V2RhCoGe2(1 0 0) slab [Pmn21, no. 31], 7.4-Å-thick slab; DFT (PBEsol); work function Φ 4.68 eV
α-LiSiNO(1 0 0) slab, 5.2-Å-thick slab; WC (remark: doubtful: it includes the strain energy of another functional's geometry); surface energy per unit area 1.65 J/m^2
BiCuSeO(1 0 0) slab [P4/nmm, no. 129], 9.7-Å-thick slab; DFT (PBEsol); work function Φ 4.25 eV
Th2SiGeO8 [I-4m2, no. 119]; DFT-LDA (remark: doubtful); hole effective mass (harmonic mean over directions) 1.423 m0
FeCu3Co4Mn4Ni4 [I4mm]; DFT (PBE); calculated density 8.404 g/cm³; average nearest-neighbor distance 2.446 Å; a 5.766 Å; lattice parameter c 11.14 Å; mean separation ⟨d⟩ between iron and its 8 closest neighbors 2.442 Å; mean separation ⟨d⟩ between copper and its 8 closest neighbors 2.491 Å
bcc elemental iron [Im-3m, no. 229]; optB88-vdW; DOS within ~0.4 eV of EF 0.978 states/eV per atom; spin polarisation of the electronic states near the Fermi level 31.52 %; largest local spin magnetic moment μ_spin 2.055 μB; vs experiment: ordered moment 2.18 μB (for Fe, net of 3d and 4s parts, neutron diffraction)
TaMoCN [R3m, no. 160], fluorine substitutional on carbon (FC), sublattice concentration 1/7; PET-MAD-S 1.6 (machine-learned potential); ΔE_sub -1.10 eV
Cd2Zn3S3Se2 [Cm, no. 8], arsenic substitutional on sulfur (AsS) (next to 4 Zn), sublattice concentration 1/9; HSE06 hybrid DFT (remark: doubtful); total magnetization of the cell 0.000 μB; largest local spin magnetic moment μ_spin 0.062 μB
ZrTi3O8 [I-42m, no. 121]; DFT (PBEsol) (remark: doubtful: it includes the strain energy of another functional's geometry); E_form -3.17 eV atom⁻¹
zinc-blende HgSe [F-43m], (110) surface, 13.1 Å film; WC (remark: doubtful: it includes the strain energy of another functional's geometry); surface energy per unit area 0.25 J/m^2
TaTiCN [P4/mmm, no. 123], neutral titanium-site vacancy (VTi), 32-atom supercell; r2SCAN meta-GGA; average nearest-neighbor outward relaxation at the defect site 0.044 Å; largest displacement magnitude among host-lattice atoms 0.082 Å
Co [Fm-3m]; DFT (PBE) (remark: doubtful); atomic volume 10.3 Å^3/atom; vs experiment: volume 11.13 Å³/atom (diffraction)
Sr3SnHfTiO9 [Amm2, no. 38]; MACE-MPA-0+D3(BJ) (machine-learned potential) (remark: doubtful: the cell and its end members may not have kept one structure); excess enthalpy over a mechanical mixture of Cmmm Sr3SnTi2O9 and Cmmm Sr3SnHf2O9 2.286 meV/atom
Pd2SeTe(11-20) slab [P-6m2, no. 187], 6.1-Å-thick slab; DFT-LDA (remark: doubtful: it includes the strain energy of another functional's geometry); surface energy per unit area 0.70 J/m^2
MgCd4HgSe3S3 [Cm]; LAK; theoretical energy gap 1.46 eV
rutile iridium(IV) oxide, chromium substitutional on iridium (CrIr), sublattice concentration 1/8; BLYP (remark: doubtful: it includes the strain energy of another functional's geometry); ΔE_sub -3.45 eV
Sb3As4P [R3m, no. 160]; DFT (PBEsol); atomic volume 23.8 Å^3/atom
SnGeSeTe [Pmc21, no. 26]; rev-vdW-DF2; a 4.139 Å; unit cell dimension b 4.742 Å; lattice parameter c 11.46 Å; calculated density 5.875 g/cm³; average nearest-neighbor distance 2.727 Å; average spacing between adjacent layers 5.729 Å
epsilon-dititanium nitride, neutral titanium-site vacancy (VTi), 24-atom supercell; DFT (PBE); average nearest-neighbor outward relaxation at the defect site 0.026 Å; largest displacement magnitude among host-lattice atoms 0.110 Å
BeZn2S3(11-20) slab [P3m1, no. 156], 7.3-Å-thick slab; DFT-LDA (remark: doubtful: it includes the strain energy of another functional's geometry); surface energy per unit area 0.62 J/m^2
NiRu(1 0 1) slab [P4/mmm, no. 123], 10.5-Å-thick slab; r2SCAN+rVV10; theoretical energy gap 0.00 eV
NbMoSe4 [P-6m2, no. 187], arsenic substitutional on selenium (AsSe) (next to 3 Nb), 2.78% As-doped; PBE+D3(BJ); DOS within ~0.4 eV of EF 0.378 states/eV per atom
Na2Bi2S3Te [Cm, no. 8]; DFT (PBE); polycrystalline transverse sound velocity 1.903 km s⁻¹; Debye temperature ΘD from the average sound velocity 210.5 K
CsHSO4 [P21/c]; PBE0@PBE; theoretical energy gap 8.33 eV